With PBE, we obtain for MnFe2Co (No. 47) (uniaxial [100] strain of -0.75%) an average v_F of 2.629 10⁵ m/s, a spin polarization around the Fermi energy of 54.42 %, a highest spin moment of any atom of 2.494 μ_B, a strain energy of 0.316 meV per atom and a stress along the uniaxial loading direction (positive for tension) of -1.220 GPa.
With PBE, we obtain for ZrN (No. 194) (+3% (0001) biaxial strain) (remark: doubtful) an average v_F of 4.497 10⁵ m/s.
With PBE, we obtain for RuCo2Cu (No. 8) (+3% (100) biaxial strain) an average v_F of 2.255 10⁵ m/s, a spin polarization around the Fermi energy of -36.17 %, a highest spin moment of any atom of 1.831 μ_B and a strain energy of 25.20 meV per atom.
Calculations on EuTlSSe (R3m) with r²SCAN yield an average v_F of 1.843 10⁵ m/s and a highest spin moment of any atom of 6.187 μ_B.
With PBE, we obtain for W (No. 229) an average v_F of 7.877 10⁵ m/s.
With LDA, we obtain for 4H-Ag (No. 194) (P63/mmc starting geometry) (remark: doubtful) an average v_F of 13.64 10⁵ m/s.
With PW91, we obtain for Cu3In (P-3m1) (at 6 GPa) an average v_F of 8.586 10⁵ m/s.
With vdW-DF, we obtain for HgGeN2 (P-6m2) (on the lattice of HgSiN2) an average v_F of 3.088 10⁵ m/s.
Calculations on BaPtSb (No. 187) with LAK (remark: doubtful) yield an average v_F of 4.717 10⁵ m/s.
Calculations on Mo3Pd (No. 221) (in the Mo3Ni lattice) with SCAN (remark: doubtful) yield an average v_F of 6.454 10⁵ m/s.
With PBE, we obtain for CdZnSe2 (R-3m) an average v_F of 4.054 10⁵ m/s.
Calculations on Ni2CuSn (No. 187) with r²SCAN (remark: doubtful) yield an average v_F of 4.653 10⁵ m/s.
Calculations on Cr2MnFe (No. 123) with LDA (remark: doubtful) yield an average v_F of 1.965 10⁵ m/s.
With LDA, we obtain for LaIn3 (No. 221) (remark: doubtful) an average v_F of 6.015 10⁵ m/s.
Calculations on PbP (P4/mmm) with r²SCAN (remark: doubtful) yield an average v_F of 11.22 10⁵ m/s.
Calculations on L12 VPt3 with PBE (remark: doubtful) yield an average v_F of 2.529 10⁵ m/s.
With MS2, we obtain for CeMg (No. 221) (uniaxial [001] strain of +2.4%) an average v_F of 0.874 10⁵ m/s, a strain energy of 0.886 meV per atom and a stress along the uniaxial loading direction (positive for tension) of 0.567 GPa.
Calculations on Co2FeAl (Fm-3m) with WC yield an average v_F of 6.076 10⁵ m/s and a highest spin moment of any atom of 2.718 μ_B. Measurements on CoFe0.5Al0.5 (Pm-3m) find an ordered moment of 2.68 μB (film, 10 nm, for Fe, 300 K, XMCD sum rules).
Calculations on Yb (No. 194) with LDA yield an average v_F of 2.531 10⁵ m/s and a structural energy difference ΔE relative to the bcc phase of 15.78 meV per atom.
Calculations on Ru3Ir (No. 25) (+3% (001) biaxial strain) with revTPSS (remark: doubtful) yield an average v_F of 5.027 10⁵ m/s.
With LDA (VWN), we obtain for AgAsSe2 (No. 166) an average v_F of 5.329 10⁵ m/s.
With LDA, we obtain for CoSe (No. 194) (remark: doubtful) an average v_F of 3.287 10⁵ m/s.
Calculations on simple cubic Sn with LDA yield an average v_F of 13.87 10⁵ m/s.
Calculations on Ni3Zn (No. 221) with PBE (remark: doubtful) yield an average v_F of 2.421 10⁵ m/s.
With PW91, we obtain for NiAl2 (No. 164) (uniaxial [0001] strain of -1.6%) (remark: doubtful) an average v_F of 5.888 10⁵ m/s.
With LDA, we obtain for Zn2FeSi (Fm-3m) (at 12 GPa) (remark: doubtful) an average v_F of 3.315 10⁵ m/s.
Calculations on γ-TiH (No. 131) (-2.4% (001) biaxial strain) with TPSS yield an average v_F of 2.658 10⁵ m/s.
Calculations on L11 NiCu (No. 166) with PBEsol yield an average v_F of 3.507 10⁵ m/s.
Calculations on PdS2 (No. 164) with PBE (remark: doubtful) yield an average v_F of 4.218 10⁵ m/s.
Calculations on AuNiSnBi (No. 156) with PBEsol (remark: doubtful) yield an average v_F of 7.382 10⁵ m/s.
Calculations on ordered EuS0.5Te0.5 (No. 123) (+2% [001] uniaxial strain, lateral dimensions fixed) with PBE yield an average v_F of 1.260 10⁵ m/s, a highest spin moment of any atom of 6.609 μ_B, a strain energy of 3.124 meV per atom and a stress along the uniaxial loading direction (positive for tension) of 1.885 GPa.
Calculations on NbRuMo2 (No. 225) with PBEsol (remark: doubtful) yield an average v_F of 3.214 10⁵ m/s.